DFT results

## beta-zinc metaphosphate, uniaxial strain ∥ [100]: +1%
GGA-PBEsol results
distance from O to its farthest first-shell neighbor: 1.616 Å
average lateral strain: -0.209 %

## monoclinic Mo2W3Ta (No. 8), uniaxial strain ∥ [010]: -3%
LDA results
mean atomic volume: 15.4 A^3/atom

## monoclinic Mn2Sr2Ba2O7 (No. 14)
r²SCAN results
maximum spin magnetic moment on a single atom: 3.630 μ_B

## AuIn2 (P-3m1)
GGA-PBE results
ΔEf: -0.10 eV/atom
experiment: AuIn2 (Fm-3m): formation enthalpy -18 kcal/mol (298.15 K)

## monoclinic Ge4STe3 (No. 6), +2.25% (001) biaxial strain
rev-vdW-DF2 results
cell parameter a: 4.416 Å
cell length b: 4.209 Å
c-axis lattice parameter: 11.93 Å
volumetric mass density: 5.304 g cm⁻³
mean nearest-neighbour distance: 2.717 Å
shortest bond length from Ge to its first coordination sphere: 2.486 Å

## 4H-silicon carbide, +0.5% (0001) biaxial strain
PET-OMat-S (machine-learned potential) results
mean atomic volume: 10.6 A^3/atom
experiment: unstrained SiC (R3m): volume 10.36 Å³/atom (diffraction)

## rhombohedral InBP2 (No. 160), at the lattice parameters of GaBP2
GGA-PBE results
electronic DOS in a window of about ±0.2 eV centered on the Fermi energy: 0.102 states/eV per atom

## M'-YTaO4 (P2/c)
GGA-PBE results
ΔEf: -3.26 eV/atom
experiment: formation enthalpy -2067 kJ/mol, or -3.571 eV/atom (M' monoclinic, powder, 298 K, oxide melt solution calorimetry with literature oxide enthalpies)

## rhombohedral Zr2SnPbO6 (No. 160)
SevenNet-0 (machine-learned potential) results
mean atomic volume: 15.3 A^3/atom

## B2 nickel monoaluminide, ε_biax = +1.6% in the (110) plane, all other strains zero
GGA-PBE results
calculated Eg: 0.00 eV
experiment: unstrained NiAl (CsCl structure, Pm-3m): band gap 0 eV (metallic, no gap)

## orthorhombic Ni3PdCo2Fe2 (No. 25)
PET-OMat-S (machine-learned potential) results
mean atomic volume: 11.6 A^3/atom

## monoclinic Si3GeO8 (No. 3)
revPBE results
me*: 0.42 m_0